With r2SCAN+rVV10, we obtain for Ni1 Ta1 (P4/mmm) an average volume per atom of 13.9 A^3/atom.
Calculations on Ca2MgCd3Sb4 (Cm) with DFT (PBEsol) yield an enthalpy of formation of -0.52 eV/atom.
With HSE06 hybrid DFT, we obtain for gamma-lead tetragermanate a calculated energy gap of 5.30 eV.
Calculations on Ba2 La2 O5 (C2/m) with HSE06 hybrid DFT yield a softest optical mode frequency at q = 0 (negative if unstable) of 67.61 1/cm.
With BLYP+D3, we obtain for mercury monoxide (HgO) (P3₂21) (under biaxial strain of +3% in the (112̄0) plane) a calculated energy gap of 0.60 eV. When unstrained HgO (Pnma) is measured, the band gap is 2.2 eV.
With WC, we obtain for Al1 In1 P2 (P4̄m2) (under biaxial strain of +2% in the (001) plane) an average volume per atom of 23.5 A^3/atom.
With r2SCAN meta-GGA, we obtain for Bi2 Ge1 In4 S1 (I4̄2m) (using the In₄GeSb₂S cell parameters) an average nearest-neighbour interatomic distance of 2.681 Å and an average distance from the Bi site to its 4 nearest neighbors of 2.835 Å.
Calculations on stannite-type Cu₂ZnGeTe₄ with DFT (PBEsol) yield a softest optical mode frequency at q = 0 (negative if unstable) of 51.28 1/cm.
With r2SCAN meta-GGA, we obtain for Ag1 Au1 Pd2 Sc2 (Amm2) a softest optical mode frequency at q = 0 (negative if unstable) of 22.41 1/cm.
Calculations on Nb1 W2 (Cmcm) with r2SCAN meta-GGA yield a theoretical density of 15.45 g cm⁻³, an average nearest-neighbour interatomic distance of 2.738 Å, a lattice parameter along the a axis of 3.201 Å, a length of lattice vector b of 13.64 Å, a lattice parameter c of 4.534 Å and an average distance from the Nb site to its 8 nearest neighbors of 2.794 Å.
With DFT (PBEsol), we obtain for Ca1 F6 Pd1 (Fm3̄m) (under biaxial strain of +3% in the (111) plane) (remark: without LO-TO splitting) a highest phonon wavenumber at q = 0 (without LO–TO splitting) of 612 1/cm.
Calculations on O8 Ti1 Zn6 (Fm3̄m) with PBEsol+U yield a C44 of 75.30 GPa, a Poisson's ratio ν_H in the Hill approximation of 0.325, a polycrystalline longitudinal elastic wave velocity v_l of 6.333 km s⁻¹, a transverse acoustic velocity v_T in polycrystalline form of 3.227 km s⁻¹ and a Debye temperature (elastic) of 493.7 K.
Calculations on HfNb5 (Cmmm) with mBEEF yield an average volume per atom of 18.1 A^3/atom.
With r2SCAN meta-GGA, we obtain for Hf2 S2 Se4 Zr1 (P3̄m1) (remark: doubtful: it includes the strain energy of another functional's geometry) an enthalpy of formation of -1.65 eV/atom.
Calculations on InGa2N3 (Imm2) (+2% biaxial strain in the (100) plane) with GFN1-xTB (tight binding) yield a strain energy of 6.118 meV per atom and a mean biaxial stress (tension positive) of 3.394 GPa.
Calculations on Fe1 Ge1 K2 Te4 (I4̄2m) (+0.5% uniaxial strain parallel to [001]) with M06-SX yield an average volume per atom of 32.8 A^3/atom.
Calculations on Cu1 Nb1 O3 (R3̄) with WC yield a calculated energy gap of 1.36 eV. Experimentally, Cu1 Nb1 O3 (C2/m) has a band gap of 2.0 eV.
Calculations on Al1 Ga2 In1 S4 Se2 (P1) (+1.6% uniaxial strain parallel to [010]) with DD-RSH-CAM yield a calculated direct band gap of 2.237 eV.
With r2SCAN+rVV10, we obtain for B1 La1 N1 Ti1 (P4/nmm) (using the LaRuBN cell parameters) a near-Fermi-level density of states (DOS, window half-width ≈ 0.2 eV) of 0.759 states/eV per atom.
With r2SCAN meta-GGA, we obtain for RhAgCu2 (Fm-3m) a calculated energy gap of 0.00 eV.
With PBEsol on HSE06 bands with spin–orbit coupling, we obtain for Mg3N2 (P-3m1) a direction-averaged μ_e at room temperature of 379.4 cm2/V·s, an in-plane (basal) electron mobility at room temperature of 340.6 cm2/V·s and a c-axis electron mobility μ_n (300 K) of 457.2 cm2/V·s.
With PET-MAD-S 1.6 (machine-learned potential), we obtain for Pd2 Ti3 W1 (Cmmm) (remark: without LO-TO splitting) a highest phonon wavenumber at q = 0 (without LO–TO splitting) of 266 1/cm.
With DFT (PBEsol), we obtain for AuIn2 (Fm-3m) (-0.5% biaxial strain in the (110) plane) a softest optical mode frequency at q = 0 (negative if unstable) of 116.0 1/cm.
With r2SCAN meta-GGA, we obtain for Cu1 Mn2 Ni3 (P4/mmm) a magnetic moment of 0.00 μ_B/atom.